1. HIClO in P-1: r2SCAN+D4 density ρ 3.30 g/cm³, ΔE vs. competing phases 237 meV/atom
2. Pt2Hf in I4/mmm: r2SCAN bulk modulus B0 209 GPa
3. H6O10SrS2 in R-3, gap: G0W0: the Bethe-Salpeter equation (on r2SCAN's bands, from G0W0's gap) calculated E_opt (lowest bright exciton, QP gap from G0W0) 8.56 eV
4. Rb2SiAs2 in Ibam: r2SCAN+rVV10 volume 32 A^3/atom
5. ReCs2O2F4 in C2/m: r2SCAN volume 19 A^3/atom
6. NaV2Se4 in Pnnm: r2SCAN volume 22 A^3/atom
7. PdCs2Br5 in I4/mmm: r2SCAN+rVV10 density ρ 4.39 g/cm³, ΔE vs. competing phases 2 meV/atom, cohesive energy per atom 2.95 eV/atom
8. Tl2GeTeO6 in P-31c, without spin polarization: r2SCAN+rVV10 shear modulus μ 28.7 GPa, tensile modulus 70.1 GPa
9. MnPtF6 in R-3: HSE06 calculated band gap 3.8 eV
10. A15 GaMo3: r2SCAN volume 15 A^3/atom [measured: volume 15.06 Å³/atom (65 K, diffraction)]
11. Ag3Co2F10 in P-1: r2SCAN (remark: the magnetic order is undecided) largest atomic magnetic moment 3.00 μB, saturation magnetization 0.00 T, energy gain of the FM state over the most stable alternative spin configuration -19 meV per magnetic atom
12. KO3 (potassium ozonide) in Imm2: r2SCAN (remark: the magnetic order is undecided) largest atomic magnetic moment 0.29 μB, saturation magnetization 0.00 T, energy gain of the FM state over the most stable alternative spin configuration 0.0 meV per magnetic atom
13. PtCuK2O4 in Cmmm: r2SCAN density ρ 6.08 g/cm³, ΔE vs. competing phases 23 meV/atom, cohesive energy per atom 3.94 eV/atom
14. LiInS2 (lithium thioindate) in Pm: r2SCAN (remark: the crystal is unstable) exothermicity of the O2 uptake reaction 4.71 eV per molecule
15. LiNiO2 (lithium nickel oxide) in C2/m: r2SCAN density ρ 4.87 g/cm³, ΔE vs. competing phases 7 meV/atom, cohesive energy per atom 4.53 eV/atom [measured: LiNiO2 (layered, R-3m): density 4.7 g/cm³]
16. TaO2Cl2 in P-1: HSE06 calculated smallest valence-to-conduction band separation at the same k-point 2.56 eV